First-principles data

PBE run on Zr2Ta3N5 (R-3m) finished: mean atomic volume = 11.3 A^3/atom
PBE run on sodium niobate (R3m, #160), +1.6% biaxial strain in the (0001) plane finished: mean atomic volume = 13.0 A^3/atom [experiment: unstrained NaNbO3 (Pbcm): volume = 11.88 Å³/atom (diffraction)]